Simulation summary

tetragonal PtBi2 (platinum dibismuthide) [No. 139], (100) facet, 6.8 Å thick
functional: DFT-PBEsol
E_vac − EF: 4.38 eV

InPd2Sb, (100)-oriented film, ca. 8 Å thick, in the ordered crystal's own setting, outermost In sites occupied by Al
functional: DFT-r2SCAN
E_vac − EF: 4.65 eV

orthorhombic ordered W0.5Mo0.5Te2 [No. 31], two-dimensional crystal, 2 layers thick
functional: DFT-r2SCAN
E_vac − EF: 4.53 eV

HfW5N6 [P-31m], (10-10) surface, 13.0 Å film
functional: DFT-PBE
E_vac − EF: 4.21 eV

Au [Im-3m], (110) surface, 9.2 Å film
functional: DFT-PBEsol
E_vac − EF: 5.29 eV
measured: Au (fcc, Fm-3m): work function 5.37 eV ((110) face)

orthorhombic ordered CuSe0.5Te0.5 [No. 25], two-dimensional crystal, 2 layers thick
functional: revPBE+D3(BJ)
remark: doubtful
E_vac − EF: 5.06 eV

hexagonal Al2Th (11-20) [No. 191], 6.6 Å thick
functional: DFT-r2SCAN
E_vac − EF: 4.11 eV

ZrTiN2 [P4/mmm], (110) surface, 8.9 Å film
functional: DFT-PBE
E_vac − EF: 2.30 eV

monoclinic TiW (001) [No. 11], 20.5 Å thick
functional: DFT-PBEsol
E_vac − EF: 3.47 eV

As [Cmce], sheet, 5 layers
functional: DFT (LDA)
E_vac − EF: 4.56 eV
measured: As (R-3m): work function 3.75 eV (polycrystal, not well substantiated, photoelectric)

Fe (elemental iron), (001)-oriented film, thickness of about 14 Å, with substitution of the outermost Fe by Co
functional: DFT-r2SCAN
remark: doubtful
E_vac − EF: 4.51 eV

body-centered cubic potassium metal (110), 7.4 Å thick
functional: DFT-PBEsol
remark: doubtful: the k-mesh, or the interpolation on it, may be too coarse
E_vac − EF: 2.45 eV
measured: work function 2.39 eV (single crystal, (110) face)